Crystal	Symmetry	System	Functional	Atomic volume [Å³ per atom]	observed
SnCdPb3S5	R3m	-1% uniaxial strain parallel to [0001]	PET-OMat-S (machine-learned potential)	25.3	-
Hg2Pb2Se3Te	R3m	-	r²SCAN	35.8	-
NaAg4Cl5	I4/mmm	-0.75% uniaxial strain along [001]	PET-MAD-S 1.6+D3(BJ) (machine-learned potential)	21.0	-
In2GaSb3	I-4m2	-	GGA-PBEsol	32.6	-
NbSb	P213	-	HSE06	19.7	-
tungsten diarsenide (WAs2)	C2/m	(001) biaxial strain, ε = -0.5%	CHGNet 0.3.0 (machine-learned potential)	17.4	-
SrAu2In5	C2/m	-	r²SCAN	24.9	-
Nb2MoTaTi2C6	C2	-	GGA-PBEsol	10.5	-
Cd3ZnS3Te	P3m1	-3% biaxial strain in the (0001) plane	PET-OMat-S (machine-learned potential)	25.9	-
Hf3Se4Te2	P-3m1	-	optB88-vdW	27.3	-
TlCs3Cl4	I4/mmm	-	r2SCAN+D3(BJ)-ATM	39.8	-
Cu2AgPd3	P4/mmm	-	HISS+SOC	14.5	-
BiMgBaF	P4/nmm	(001) biaxial strain, ε = -2%	r²SCAN	26.5	-
Cu4Ni	I4/m	(001) biaxial strain, ε = -2.4%	PET-OMAD-S (machine-learned potential)	10.9	-
lithium chromium oxide (LiCrO2)	P2/c	-	GGA-PBEsol	8.5	LiCrO2 (R-3m): volume 8.76 Å³/atom (diffraction)
Au3CuAg2	C2/m	-1.5% uniaxial strain along [010]	GGA-PBEsol	16.0	-
Hg4Mg2Te5Se	Cm	-	GGA-PBEsol	32.9	-
Al2GaScN4	P3m1	-0.5% uniaxial strain parallel to [0001]	SCAN	11.6	-
AuPt5	P4/mmm	-	PET-OMAD-S (machine-learned potential)	15.3	-
AlIn3P3Sb	Pmm2	(100) biaxial strain, ε = +3%	HSE06	27.5	-
Mo2TaS5Se	P3m1	-	HSE06+D3(BJ)	17.4	-
β-magnesium silicide	-	(111) biaxial strain, ε = -2%	N12	19.3	unstrained Mg2Si (Fm-3m): volume 21.34 Å³/atom (diffraction)
LaSc3S4	Pm-3m	-	r2SCAN-L	20.0	-
PdBaP	P63/mmc	-	GGA-PBEsol	23.5	-
VAgBeO4	I-4	-	LDA	12.2	-
TlNb2	I4/mmm	-	MS1	19.4	-
Ta4Ti4Se3S	I4mm	-	rVV10	18.8	-
PbS2	P42/mnm	-	GGA-PBEsol	26.1	-
scandium disilicide (ScSi2)	I41/amd	-	GGA-PBEsol	16.9	ScSi2 (P6/mmm): volume 14.97 Å³/atom (diffraction)
SnCdAsSb	I212121	-	r²SCAN	31.6	-
Sn2Zr3S5Se5	P3m1	-	r2SCAN+D3(BJ)	24.3	-
RhIrBa	Imma	-	HSE06	20.0	-